strontianite (SrCO3): calculated and measured properties

Formation energy: calculated: MS2 -2.317 eV/atom; HSEsol -2.44 eV/atom; PBEsol -2.37 eV/atom; revTPSS -2.29 eV/atom; r2SCAN -2.464 eV/atom; HSE06 -2.366 eV/atom; r2SCAN+D3 -2.498 eV/atom; LDA -2.6 eV/atom; optB86b-vdW -2.439 eV/atom; r2SCANh -2.475 eV/atom; MACE-MPA-0 (a learned potential that was trained on PBE), at its own relaxed structure and not DFT's -2.226 eV/atom; PBE -2.288 eV/atom; PBE0 -2.378 eV/atom; SCAN -2.486 eV/atom | lab: -1220.1 kJ/mol, or -2.5291 eV/atom (formation enthalpy, 298 K)
Transverse speed of sound: calculated: r2SCAN 2.95 km/s | lab: 2.8 km/s (isotropic average from Brillouin elastic constants)